formula & symmetry & case & observed & functional & atomic volume [A^3/atom] \\
\hline
KAgCl2 & P-3m1 & - & - & r2SCAN+rVV10 & 24.9 \\
Fe4Ni5Ge3 & Imm2 & - & - & DFT (r2SCAN) & 11.7 \\
LaYGe3 & C2221 & - & - & DFT (r2SCAN) & 24.4 \\
RbGd2CuS4 & Cmcm & - & volume 23.69 Å³/atom (153 K, diffraction) & r2SCAN+rVV10 & 23.6 \\
Nd2GeS & P4/mmm & - & - & r2SCAN+rVV10 & 25.8 \\
CsRb2F6 & C2/m & - & - & PBE0 & 21.6 \\
lithium iron oxide Li$_3$Fe$_2$O$_5$ & No. 12 & - & - & r2SCAN+U & 8.7 \\
intermetallic Hf$_9$Nb$_3$Re$_2$ & No. 194 & - & - & DFT (r2SCAN) & 20.6 \\
nickel manganese chromium oxide NiMnCr$_2$O$_6$ & No. 146 & - & - & r2SCAN+U & 9.6 \\
calcium nickel antimonide CaNiSb & No. 129 & - & - & r2SCAN+rVV10 & 21.6 \\
intermetallic UNiGa$_5$ & No. 123 & - & volume 17.32 Å³/atom (diffraction) & DFT (r2SCAN) & 17.3 \\
LaAcNi2O6 & R32 & - & - & DFT (r2SCAN) & 11.6 \\
intermetallic KOs$_2$In$_6$Sn$_3$ & No. 191 & - & - & DFT (r2SCAN) & 24.9 \\
lead yttrium chloride PbYCl$_5$ & No. 15 & - & - & r2SCAN+rVV10 & 31.3 \\
nickel vanadium oxide Ni$_2$VO$_4$ & No. 227 & - & - & DFT (r2SCAN) & 10.0 \\
Cs2AlClF4 & I4/mcm & - & - & DFT (r2SCAN) & 29.6 \\
cesium zinc beryllium selenide Cs$_2$Zn$_2$BeSe$_4$ & No. 72 & - & - & r2SCAN+rVV10 & 26.6 \\
calcium copper zinc antimonide Ca$_2$CuZn$_2$Sb$_3$ & No. 164 & - & - & hybrid DFT (HSE06) & 25.0 \\
ordered Hg$_{0.2}$Cd$_{0.8}$Se & No. 156 & - & - & r2SCAN+rVV10 & 28.5 \\
yttrium uranium oxide Y$_6$UO$_{12}$ & No. 148 & - & - & DFT (r2SCAN) & 14.1 \\
intermetallic YPd$_2$ & No. 74 & - & - & DFT (PBE) & 20.2 \\
CrBeB & Cmcm & - & - & DFT (r2SCAN) & 8.5 \\
CsSn2IrS6 & C2/m & - & - & DFT (PBE) & 30.5 \\
Cs2LuRe(CN)6 & Fm-3m & no spin & - & DFT (r2SCAN) & 20.5 \\